DFT-HSE06 run on Au4PtCr3 (P2/m), under uniaxial strain of +1.2% in the [100] direction finished: net magnetic moment = 0.0 μB/atom
DFT-PBEsol run on Pb8AgCuAu2Ni4 (C2/m) finished: density of states within about 0.4 eV of the Fermi level = 0.553 states/eV per atom
DFT-PBEsol run on Sn2Cd3S3Se2 (R3m) finished: volume = 29 Å³/atom
HSE06+D3 run on C14H16Cl2N2O6 (P-1), at 1 GPa finished: theoretical smallest direct gap = 2.531 eV
DFT-PBEsol run on Al2CdO4 (P-42m), at the lattice parameters of CdGa2O4 finished: bulk modulus = 85 GPa
DFT-PBEsol run on MnPtCu2 (P4/mmm), at 10 GPa finished: change in volume = -4.771 %
r²SCAN+rVV10 run on Al4NiRhRu2 (P4mm) (remark: doubtful) finished: density of states within about 0.2 eV of the Fermi level = 0.459 states/eV per atom
DFT-r2SCAN run on FeCSi (C2/m), (010)-layered antiferromagnetic order finished: net magnetic moment = 0.0 μB/atom
vdW-DF2 run on ZnPdRuBa2 (Imm2), at the lattice parameters of Ca2RuPdZn finished: density of states within about 0.2 eV of the Fermi level = 0.324 states/eV per atom
mBJ run on PdGeS (Pca2_1), +1.5% (010) biaxial strain, out-of-plane dimension fixed finished: median energy of the optical transitions = 2.270 eV
rVV10 run on CdVBr4 (C2/m), ferromagnetic alignment finished: largest spin moment on one atom = 2.496 μB
MACE-MPA-0 (machine-learned potential) run on SrZnO2 (R-3m), +2% biaxial strain in the (10-10) plane finished: volume = 20 Å³/atom; vs experiment: unstrained SrZnO2 (Pnma): volume 13.90 Å³/atom (diffraction)